Computed values

TM gives HfSnO4 (space group Cmmm) (at 2.5 GPa) a V/N of 12 A^3/atom.
DFT-LDA gives Ge2N2O (space group Cmc21) (+2% uniaxial strain along [010]) a V/N of 14 A^3/atom. In the lab, unstrained Ge2N2O (Cmc21) shows a volume of 13.68 Å³/atom (diffraction).
MACE-MPA-0 (machine-learned potential) gives VMo3Cu4Al4 (space group I4mm) (at 16 GPa) a V/N of 13 A^3/atom.
r2SCAN meta-GGA gives Pd1 V5 (space group P4/mmm, no. 123) a V/N of 14 A^3/atom.
r2SCAN meta-GGA predicts that Au1 Ni4 (space group C2/m, no. 12) has a V/N of 12 A^3/atom.
DFT (PBEsol) gives TaRu3 (space group Pm-3m) a V/N of 14 A^3/atom.
BEEF-vdW gives Pd2AgAu (space group P2/m) a V/N of 17 A^3/atom.
r2SCAN meta-GGA gives Pb3 Se2 Sn1 Te2 (space group Fmm2, no. 42) a V/N of 32 A^3/atom.
WC gives Ge1 Y1 Zr1 (space group P4/nmm, no. 129) a V/N of 22 A^3/atom.
PET-OMat-S (machine-learned potential) gives RbMg4Bi3 (space group P4/mmm) a V/N of 34 A^3/atom.
HSE06 hybrid DFT predicts that Ca1 La1 Pr1 Zn1 (space group I4/mmm, no. 139) has a V/N of 34 A^3/atom.
DFT (PBEsol) gives Sr2GeO4 (space group P21/m) (at 4 GPa) a V/N of 15 A^3/atom.